RPBE predicts that Ba₂AlTaO₆ (Fm3̄m) (remark: doubtful) has a hole mass (harmonic mean over directions) of 1.171 m_e.
PET-OMat-S (machine-learned potential) gives GaB2Al3Sb6 (P31m) a volume of 26.0 Å³/atom.
PET-OMAD-S (machine-learned potential) predicts that RbAuO₂ (Cmcm) (+2.4% biaxial strain in the (001) plane) has a volume of 22.6 Å³/atom. When unstrained RbAuO2 (Cmcm) is measured, the volume is 20.89 Å³/atom (diffraction).
PET-OMat-S (machine-learned potential) predicts that cubic perovskite PbTiO₃ has a lowest optical phonon at the zone centre (negative if imaginary) of -191.8 cm⁻¹.
PBEsol gives TaTi₂C₂N (P3̄m1) a density of states within about 0.2 eV of the Fermi level of 0.351 states/eV per atom, a Drude plasma energy (mean over directions) of 6.307 eV, a Drude plasma energy (in the basal plane) of 6.419 eV, a Drude plasma energy (along c) of 6.076 eV, a resistivity times mean free path, ρλ (mean over directions) of 8.457 10⁻¹⁶ Ω m² and a resistivity times mean free path, ρλ (in the basal plane) of 8.254 10⁻¹⁶ Ω m².
r2SCAN predicts that TiMoN₂ (P6̄m2) (at 4 GPa) has a volume of 9.6 Å³/atom.
vdW-DF-cx predicts that W4S5Te3 (Pm) has a volume of 20.6 Å³/atom.
SCAN predicts that CdZnO2 (P3m1) (-1% biaxial strain in the (0001) plane) has an energy relative to the unstrained cell of 1.531 meV/atom and a mean in-plane stress, positive in tension of -1.528 GPa.